formula  symmetry  system  method  result  expt.
Ir2GaGe  Pmc21  1 + 1 superlattice  PET-OMat-S (machine-learned potential)  VRH shear modulus G 63.40 GPa; E_Hill 169.9 GPa; highest phonon frequency at q = 0 for the cell used in the calculation 266.3 cm-1; Poisson's ratio ν_H in the Hill approximation 0.340; longitudinal acoustic velocity (polycrystalline average) 4.307 km/s; speed of sound (shear waves, polycrystal) 2.120 km/s  -
CdHgTe2  P3m1  1 + 1 superlattice  PET-OMat-S+D3(BJ) (machine-learned potential)  VRH shear modulus G 12.61 GPa; E_Hill 34.27 GPa; Poisson's ratio ν_H in the Hill approximation 0.359; longitudinal acoustic velocity (polycrystalline average) 2.914 km/s; speed of sound (shear waves, polycrystal) 1.367 km/s; elastic-constant Debye temperature T_D 140.1 K  -
CrCoGa  I4mm  -  MACE-MPA-0 (machine-learned potential)  VRH shear modulus G 62.23 GPa; E_Hill 160.4 GPa; c11 244.2 GPa; c12 30.55 GPa; c13 99.61 GPa; c33 189.6 GPa  -
TaMoIr4Co2  Pm  1 + 1 superlattice  PET-OMat-S (machine-learned potential)  VRH shear modulus G 154.6 GPa; E_Hill 392.7 GPa; highest phonon frequency at q = 0 for the cell used in the calculation 229.7 cm-1; Poisson's ratio ν_H in the Hill approximation 0.270; longitudinal acoustic velocity (polycrystalline average) 5.335 km/s; speed of sound (shear waves, polycrystal) 2.994 km/s  -
Ti2Ru3Sb2  R3m  -  MACE-MPA-0 (machine-learned potential)  VRH shear modulus G 88.03 GPa; E_Hill 232.7 GPa; c11 346.5 GPa; c12 151.1 GPa; c13 158.0 GPa; c33 327.8 GPa  -
Hg2SeS  P-4m2  1 + 1 superlattice  DFT-r2SCAN  VRH shear modulus G 12.93 GPa; E_Hill 35.89 GPa; Poisson's ratio ν_H in the Hill approximation 0.388; longitudinal acoustic velocity (polycrystalline average) 3.046 km/s; speed of sound (shear waves, polycrystal) 1.302 km/s; elastic-constant Debye temperature T_D 144.5 K  -
AgCuCdSnSe2S2  P-4  2 + 2 superlattice  MACE-MPA-0 (machine-learned potential)  VRH shear modulus G 14.62 GPa; E_Hill 39.84 GPa; Poisson's ratio ν_H in the Hill approximation 0.362; longitudinal acoustic velocity (polycrystalline average) 3.633 km/s; speed of sound (shear waves, polycrystal) 1.689 km/s; elastic-constant Debye temperature T_D 192.9 K  -
galena (PbS)  Fm-3m  -  optB86b-vdW  VRH shear modulus G 32.53 GPa; E_Hill 82.61 GPa; c11 148.7 GPa; c12 15.32 GPa; c44 19.20 GPa; Poisson's ratio ν_H in the Hill approximation 0.270  shear modulus = 27.9 GPa (isotropic average of measured elastic constants), Young's modulus = 68.95 GPa (polycrystal, resonant ultrasound spectroscopy), C11 = 127 GPa (rock salt, 300 K), C12 = 29.8 GPa (cubic), C44 = 24.8 GPa (300 K), Poisson's ratio = 0.28 (rock salt, ultrasonic sound velocity)
zinc-blende SiSn  -  -  DFT-PBEsol  VRH shear modulus G 38.34 GPa; E_Hill 95.27 GPa; c11 98.29 GPa; c12 43.31 GPa; c44 47.92 GPa; Poisson's ratio ν_H in the Hill approximation 0.242  -
MnCo2  Fd-3m  -  MACE-MPA-0 (machine-learned potential)  VRH shear modulus G 72.08 GPa; E_Hill 188.2 GPa; c11 249.4 GPa; c12 117.7 GPa; c44 76.56 GPa; highest phonon frequency at q = 0 for the cell used in the calculation 321.1 cm-1  -
Ca2PN3  Cmc21  -  SevenNet-0 (machine-learned potential)  VRH shear modulus G 50.61 GPa; E_Hill 132.8 GPa; highest phonon frequency at q = 0 for the cell used in the calculation 928.6 cm-1; Poisson's ratio ν_H in the Hill approximation 0.312; longitudinal acoustic velocity (polycrystalline average) 7.825 km/s; speed of sound (shear waves, polycrystal) 4.088 km/s  -
YInN  P3m1  2 + 2 superlattice  PET-OMat-S (machine-learned potential)  VRH shear modulus G 45.02 GPa; E_Hill 114.6 GPa; highest phonon frequency at q = 0 for the cell used in the calculation 407.5 cm-1; Poisson's ratio ν_H in the Hill approximation 0.273; longitudinal acoustic velocity (polycrystalline average) 4.708 km/s; speed of sound (shear waves, polycrystal) 2.633 km/s  -